First-principles data

When BiZn4Cr3(P2O7)4 in P1 is calculated with r2SCAN+U, the shear modulus is 40 GPa and the modulus of elasticity is 103 GPa.
When Sc₇NbB₂₄O₄₈ in #1 is calculated with r2SCAN meta-GGA, the mass density is 2.64 g/cc, the ΔE vs. competing phases is 58 meV atom⁻¹ and the atomisation energy per atom is 6.81 eV atom⁻¹.
When defect chalcopyrite mercury gallium telluride is calculated with HSE06 hybrid DFT, the calculated band gap is 1.5 eV.
When ZnTi₃N₂ in #194 is calculated with GGA-PBEsol, the bulk elastic modulus is 177 GPa.
We ran r2SCAN meta-GGA on NaLiW₄O₁₂ in #38 and found that its mass density is 7.17 g/cc, its ΔE vs. competing phases is 14 meV atom⁻¹, its atomisation energy per atom is 6.14 eV atom⁻¹ and its Fermi-level density of states is 0.15 per eV per atom.
When the (111) surface of Ca7MgZn8O16 in Cm is calculated with r2SCAN meta-GGA, the E_surf is 1.1 J m⁻².
When the (100) surface of Mg₃Al₂ in #213 is calculated with r2SCAN meta-GGA, the electron work function is 3.9 eV.
When Al_{Sn} in Cd₂SnSiP₄ in #82 is calculated with the study of a defect (r2SCAN, against HSE06's band edges), the formation energy of the defect with the Fermi level at mid-gap, under growth conditions that favour it is 0.10 eV.
When Sc₆In₂N in #225 is calculated with r2SCAN+rVV10, the mass density is 4.71 g/cc, the ΔE vs. competing phases is 45 meV atom⁻¹, the atomisation energy per atom is 4.79 eV atom⁻¹ and the Fermi-level density of states is 0.82 per eV per atom.
We ran r2SCAN+rVV10 on Sm2Te3 in Immm and found that its average volume per atom is 37 A^3/atom.
When the (111̄) surface of Y₂Ir₂Ge in #15 is calculated with r2SCAN meta-GGA, the E_surf is 1.3 J m⁻².
When TbRhGe in #62 is calculated with r2SCAN meta-GGA, the average volume per atom is 19 A^3/atom. In the lab, TbRhGe (Pnma) shows a volume of 18.94 Å³/atom (diffraction).